crystal	space group	case	functional	result	measured
Al1 N1 (10-10)	-	5.4 Å thick layer	PBE+D3(BJ)	computed smallest direct gap 2.635 eV	bulk Al1 N1 (wurtzite, P63mc): band gap 6.2 eV (300 K, direct)
monoclinic Hf1 Ti2	C2/m	-	LDA	lattice constant a 10.68 Å; lattice constant b 2.978 Å; lattice constant c 6.882 Å; density 8.581 g/cm³; mean distance to the nearest neighbour 2.811 Å; β of the conventional cell 104.1 °	-
monoclinic Mn1 Na1 O2	P2/c	-	r2SCAN	largest spin moment on one atom 3.217 μB	Mn1 Na1 O2 (C2/m): ordered moment 2.92 μB (for Mn)
tetragonal Ga1 Se2 Tl1	I4/mcm	-	PBE	volume 28 Å³/atom	volume 26.01 Å³/atom (diffraction)